W3MoSe6Te2 in Pmm2, +3.6% shear strain between [010] and [001] / GW (G₀W₀@PBE) / theoretical smallest direct gap 1.124 eV
thortveitite-type Cd<sub>2</sub>As<sub>2</sub>O<sub>7</sub>, [001] axis strained uniaxially by -3.6% / rVV10 / theoretical smallest direct gap 2.009 eV
3C-SiC in F-43m, -3% biaxial strain in the (001) plane, other dimensions held / PBE0@PBE / theoretical smallest direct gap 6.437 eV; vs observed: unstrained SiC (cubic, F-43m): smallest direct gap = 6.0 eV (300 K)
AlSb in F-43m, -2% uniaxial strain along [111] / GLLB-SC / theoretical smallest direct gap 2.257 eV; vs observed: unstrained AlSb (F-43m): smallest direct gap = 2.3 eV
hexagonal indium gallium sulfide InGaS<sub>2</sub> in P-6m2, +4.5% equibiaxial strain in (0001) / PBE0@PBE / theoretical smallest direct gap 1.615 eV
Hf<sub>3</sub>S<sub>4</sub>Se<sub>2</sub>, sheet, both in-plane lattice constants changed by +1.5% / DFT (PBEsol) / theoretical smallest direct gap 1.224 eV
GaAl3B2P6 in Cm / MS2 / theoretical smallest direct gap 1.150 eV
cubic Na<sub>4</sub>Br<sub>3</sub>Cl in Pm-3m, +1% equibiaxial strain in (001) / optB88-vdW / theoretical smallest direct gap 4.455 eV
trigonal ZrSiC<sub>2</sub> in P3m1, -1% equibiaxial strain in (0001) / HSE06 hybrid DFT / theoretical smallest direct gap 1.254 eV
hexagonal BP in P-6m2, -1% equibiaxial strain in (0001) / HSE06@PBE / theoretical smallest direct gap 1.197 eV; vs observed: BP (F-43m): smallest direct gap = 4.25 eV (film, photo- and electroreflectance)
monoclinic Al<sub>2</sub>ScBN<sub>4</sub> in Pm / HSE06 hybrid DFT / theoretical smallest direct gap 3.926 eV
SnSSe, sheet, +1% biaxial strain in its plane / HSE06@PBE / theoretical smallest direct gap 1.729 eV
WMoS4, sheet / DFT-LDA / theoretical smallest direct gap 1.705 eV
cubic PbCsBr<sub>3</sub> in Pm-3m, [110] axis strained uniaxially by -1.5% / PBE+D3(BJ) / theoretical smallest direct gap 1.478 eV
β-tridymite SiO<sub>2</sub>, [0001] axis strained uniaxially by +0.8% / PBE+D3(BJ) / theoretical smallest direct gap 5.371 eV; vs observed: unstrained SiO2 (P42/mnm): optical gap = 8.75 eV (single crystal, 290 K, optical absorption threshold)
monoclinic yttrium scandium gallium nitride YSc<sub>2</sub>Ga<sub>3</sub>N<sub>6</sub> in C2, +1.5% equibiaxial strain in (010) / DFT (PBEsol) / theoretical smallest direct gap 1.635 eV
SnHfO4 in P-421m / DFT-LDA / theoretical smallest direct gap 2.547 eV
rhombohedral barium strontium titanium oxide BaSrTi<sub>2</sub>O<sub>6</sub> in R3m, -0.75% equibiaxial strain in (0001) / PW91 / theoretical smallest direct gap 2.064 eV; vs observed: BaSrTi2O6 (alloy, Pm-3m): smallest direct gap = 3.96 eV (film, optical transmittance)
tetragonal strontium barium zirconium oxide SrBaZr<sub>2</sub>O<sub>6</sub> in P4/mmm / HSE06@PBE / theoretical smallest direct gap 5.427 eV
orthorhombic GeSi<sub>2</sub>O<sub>6</sub> in C222, [001] axis strained uniaxially by +1% / PBE0 / theoretical smallest direct gap 7.424 eV
orthorhombic GaInPAs in Pmm2, [010] axis strained uniaxially by -1.2% / PBE0 / theoretical smallest direct gap 1.603 eV
SnSiO4 in C2, +3% uniaxial strain along [001], other dimensions held / DFT (PBE) / theoretical smallest direct gap 2.570 eV
rock-salt BaTe in Fm-3m / PBE0@PBE / theoretical smallest direct gap 3.410 eV
hexagonal barium silver arsenide BaAgAs in P6<sub>3</sub>/mmc / HSEsol / theoretical smallest direct gap 0.524 eV